Task: estimate the r²SCAN with the gap of HSE06, with independent particles result for GaGeO3 in P-31m.
Answer: imaginary part of the film's refractive index at 365 nm 0.00 and refractive index n of the film at 365 nm 1.99

Task: estimate the r²SCAN+rVV10 result for MoTe2 (001) in P2_1/m.
Answer: γ_surf 0.2 J/m2

Q: What does r2SCAN give for Pt6Fe7 (01-15) in R-3m?
A: The WF is 4.5 eV.

Measurements on GaY3O6 (Cmc21) find a band gap of 5.49 eV (powder, UV-visible absorption).
Task: estimate the DD-RSH-CAM with spin-orbit coupling result for GaY3O6 in Cmc2_1.
Answer: theoretical bandgap 6.8 eV

Task: estimate the HSE06 result for AlY3S6 in Cmc2_1.
Answer: theoretical smallest direct band-gap energy Eg,dir 3.22 eV and theoretical E_gap with SO coupling 3.21 eV

Q: What does r2SCAN give for HgAg2SiS4 in Pna2_1?
A: The modulus of elasticity in shear is 15 GPa and the Young's modulus (Y) is 43 GPa.

Task: estimate the r2SCAN result for the (10-11) surface of SrCu3Si2 in P6/mmm.
Answer: γ_surf 0.8 J/m2

Task: estimate the Meep, on r²SCAN+U with the gap of HSE06 result for MnBaTeO6 in P312 (gap: HSE06).
Answer: mask's best-focus shift between two pitches 14.8 nm and contrast for dense lines and spaces on the mask 100 %